{"formula": "Ga2SSeTe", "sg": "Cc", "case": "(010) surface, 6.9 Å film", "xc": "r²SCAN-L", "ionization energy [eV]": 5.45}
{"formula": "Sb2OS2", "sg": "Cmc2_1", "case": "(1 1 0) slab, thickness t = 14.8 Å", "xc": "r2SCAN meta-GGA", "ionization energy [eV]": 5.82}
{"formula": "RbSb2", "sg": "C2/m", "case": "(1 1 0) slab, thickness t = 4.0 Å", "xc": "HSE06 hybrid DFT", "remark": "doubtful: the k-mesh, or the interpolation on it, may be too coarse", "ionization energy [eV]": 3.43}
{"formula": "WSTe", "sg": "Imm2", "case": "2D sheet, 1L", "xc": "TASK", "ionization energy [eV]": 4.90}
{"formula": "AgBS2", "case": "(100) film, about 13 Å thick (on the ordered crystal's own axes), with Te for the outermost S", "xc": "DFT-LDA", "ionization energy [eV]": 5.24}
{"formula": "Li2PbGeSe4", "sg": "I-42m", "case": "(1 0 0) slab, thickness t = 10.3 Å", "xc": "HSE06 hybrid DFT", "ionization energy [eV]": 6.38}
{"formula": "RhSbS3", "case": "Ir_Rh defect in a sheet, substituted fraction x = 1/8", "xc": "HSE06 hybrid DFT", "ionization energy [eV]": 5.53}
{"formula": "K2TlBr3", "sg": "Immm", "case": "(0 1 0) slab, thickness t = 16.3 Å", "xc": "HSE06 hybrid DFT", "ionization energy [eV]": 6.13}
{"formula": "WMoS2Te2", "sg": "P2/m", "case": "2D sheet, thickness of 2 layers", "xc": "HSE06+D3", "ionization energy [eV]": 6.21}
{"formula": "Ba2AuN2", "sg": "C2/c", "case": "(010) surface, 8.5 Å film", "xc": "r²SCAN+D4", "ionization energy [eV]": 1.78}
{"formula": "GeSe", "sg": "R-3m", "case": "2D sheet, 1L", "lab value": "GeSe (orthorhombic (GeS-type, Pnma)): ionisation energy = 5.47 eV (photoemission)", "xc": "r²SCAN+rVV10", "remark": "doubtful", "ionization energy [eV]": 5.98}
{"formula": "InGa3N2Sb2", "sg": "Cm", "case": "(010) surface, 7.6 Å film", "xc": "r2SCAN meta-GGA", "ionization energy [eV]": 4.99}
{"formula": "Mg2Zn3S5", "sg": "I-4m2", "case": "(1 0 0) slab, thickness t = 3.9 Å", "xc": "r2SCAN meta-GGA", "ionization energy [eV]": 6.60}
{"formula": "In2Si2TeS5", "case": "2D sheet", "xc": "HSE06 hybrid DFT", "remark": "doubtful", "ionization energy [eV]": 6.69}
{"formula": "LiGaSi2O6", "sg": "C2/c", "case": "(0 0 1) slab, thickness t = 5.0 Å", "xc": "HISS", "ionization energy [eV]": 8.05}
{"formula": "HgZnS2", "sg": "Pmc2_1", "case": "(0 1 0) slab, thickness t = 20.7 Å", "xc": "vdW-DF-C09", "ionization energy [eV]": 5.65}